Computed values

We ran DFT (r2SCAN) on Ni (Fm-3m) and found that its elastic constant C12 is 173.8 GPa, its elastic constant C44 is 148.3 GPa, its largest spin moment on one atom is 0.797 μB, its Poisson's ratio (Hill average) is 0.287, its longitudinal speed of sound in a polycrystal is 6.288 km/s and its transverse speed of sound in a polycrystal is 3.439 km/s. As measured, it has a C12 of 147.3 GPa (fcc), a C44 of 122 GPa (single crystal, 298 K, zero magnetic field), an ordered moment of 0.6 μB (for Ni, reduced to saturation at 0 K), a Poisson's ratio of 0.312 (polycrystal, 293 K, soft), a longitudinal speed of sound of 5.63 km/s (293 K, isotropic solid) and a transverse speed of sound of 2960 m/s (from measured elastic properties).

When cobalt metal (Fm-3m, #225) is calculated with DFT (r2SCAN), the elastic constant C12 is 173.2 GPa, the elastic constant C44 is 164.1 GPa, the largest spin moment on one atom is 1.941 μB, the Poisson's ratio (Hill average) is 0.284, the longitudinal speed of sound in a polycrystal is 6.228 km/s and the transverse speed of sound in a polycrystal is 3.420 km/s. Experimentally, it has a C12 of 160 GPa (298 K), a C44 of 92 GPa (298 K) and a Poisson's ratio of 0.337 (β (fcc), 298 K). Experimentally, Co (P63/mmc) has a transverse speed of sound of 3.1 km/s (293 K). Experimentally, Co (cubic close-packed (fcc), nanocrystalline, Fm-3m) has an ordered moment of 1.8 μB (film, 21.6 nm, for Co, 300 K, SQUID magnetometry). Experimentally, Co (hcp, P63/mmc) has a longitudinal speed of sound of 5798 m/s (polycrystal).